Computed values

| Compound | Space group | System | experimental value | Theory | Remark | Result |
|---|---|---|---|---|---|---|
| Sc3Se2S2 | C2/m | - | - | GGA-PBEsol | - | formation enthalpy -1.8 eV per atom |
| Rh4Au2Ni5 | P-1 | on the lattice of Co2Rh4Ni5 | - | HISS | - | computed electronic band gap 0.0 eV |
| Rh3Mn2Mg | P4/mmm | - | - | vdW-DF2 | - | magnetic moment per atom 1.3 μB per atom |
| CdAgNaSeS | P3m1 | -1.5% uniaxial strain along [1-100] | - | GGA-PBEsol | - | elastic strain energy 0.808 meV per atom; uniaxial tensile stress (negative in compression) -0.728 GPa |
| wurtzite SiGe | - | - | - | TPSS | - | cell volume per atom 21 Å³ per atom |
| Sn2RhNiLa | P4/nmm | - | - | r2SCAN+SOC | - | DOS within ~0.2 eV of E_F 0.483 states/eV per atom |
| GeWSSe3 | Pm | on the lattice of SnWSSe3 | - | HSE | - | computed electronic band gap 0.0 eV |
| Ti4PtNiAl6 | Imm2 | - | - | optB88-vdW | - | computed electronic band gap 0.0 eV |
| Sr4MgSe5 | I4/mmm | on the lattice of Sr4MgS5 | - | HSE | - | mean nearest-neighbor separation 2.851 Å; mean bond length between the Se site and its 6 nearest neighbours 2.957 Å |
| C10H12Cl2AgN4O2 | P-1 | - | - | r2SCAN+D3(BJ) | doubtful: a missing or small moment may come from starting with too little spin, or none | DOS within ~0.4 eV of E_F 0.088 states/eV per atom |
| Ni9TiZrY | R3m | +2% biaxial strain in the (0001) plane | - | r²SCAN | - | strain perpendicular to the (0001) plane -1.491 % |
| Cd5HgSSe5 | P3m1 | - | - | GGA-PBEsol | - | threshold energy for strong absorption (10 per micrometer) 2.167 eV; 589 nm reflectivity 24.76 %; real part of the complex refractive index at 589 nm 2.902; extinction coefficient κ (λ = 589 nm) 0.449; real part of the complex refractive index at 193 nm 1.862; extinction coefficient κ (λ = 193 nm) 2.063 |
| IrCo3 | Imm2 | -0.8% biaxial strain in the (001) plane | - | HSE | - | computed electronic band gap 0.0 eV |
| CaFeAuSi2 | I-4m2 | - | - | r²SCAN | not the ground state | magnetic moment per atom 0.5 μB per atom |
| Hg2PbS3 | Cc | - | - | HSE | - | computed electronic band gap 1.8 eV |
| ScKS2 | P63/mmc | - | - | revM06 | - | computed electronic band gap 4.4 eV |
| AlInCu2Se4 | Ama2 | - | - | LDA | doubtful: it includes the strain energy of another functional's geometry | formation enthalpy -0.5 eV per atom |
| Hf2La2SiO9 | C2/m | on the lattice of La2Ti2SiO9 | - | GW (G0W0@r2SCAN) | - | computed minimum direct energy gap 6.084 eV |
| RbBrCl2 | R-3m | +2% biaxial strain in the (0001) plane | - | r²SCAN | - | electron effective mass 1.14 m0 |
| HI3 | P21/m | - | - | rev-vdW-DF2 | - | average I-site bond length (first coordination sphere) 2.382 Å |
| CoCu2Sc | P4/mmm | - | - | GGA-PBEsol | - | cell volume per atom 13 Å³ per atom |
| USiS | P4/nmm | +0.8% biaxial strain in the (001) plane | - | HISS | - | highest spin moment of any atom 1.844 Bohr magnetons |
| Ta2Li2SeTe3 | P3m1 | at 2 GPa | - | GGA-PBEsol | - | cell volume per atom 20 Å³ per atom |
| Ge3Si4C3 | Cm | at 8 GPa | - | GGA-PBEsol | - | cell volume per atom 13 Å³ per atom |
| Ga2V12SiGe | Fm-3 | - | - | PET-OMat-S (machine-learned potential) | - | lowest optical phonon frequency at Γ (imaginary shown as negative) 113.3 cm^-1 |
| SnLi2GeSe4 | I-42m | - | - | AM05 | - | computed electronic band gap 1.3 eV |
| Al3Ga5As8 | R3m | +1% uniaxial strain along [11-20] | - | GGA-PBEsol | - | cell volume per atom 23 Å³ per atom |
| PtSrGe3 | I4mm | -3% biaxial strain in the (001) plane | - | rev-vdW-DF2 | - | DOS within ~0.2 eV of E_F 0.313 states/eV per atom; elastic strain energy 13.19 meV per atom; mean in-plane stress (negative in compression) -3.385 GPa |
| Sn2InFe3 | P6/mmm | - | - | AM05+SOC | not the ground state | DOS within ~0.2 eV of E_F 0.637 states/eV per atom; highest spin moment of any atom 1.835 Bohr magnetons; largest single-atom μ_orb (magnitude) 0.071 Bohr magnetons |
| ZnCa2S3 | P-3m1 | - | - | GGA-PBEsol | - | electron effective mass 0.48 m0 |
| L21 Fe2MnSi | - | +3% biaxial strain in the (001) plane | unstrained Fe2MnSi (Fm-3m): volume 10.92 Å³/atom (diffraction) | r²SCAN | doubtful: the run may have ended in a false, metastable or unconverged electronic or spin state | cell volume per atom 11 Å³ per atom |
| CoRb3H6 | Fm-3m | -1.2% biaxial strain in the (111) plane | - | SevenNet-l3i5 (machine-learned potential) | - | elastic strain energy 0.718 meV per atom; mean in-plane stress (negative in compression) -0.587 GPa |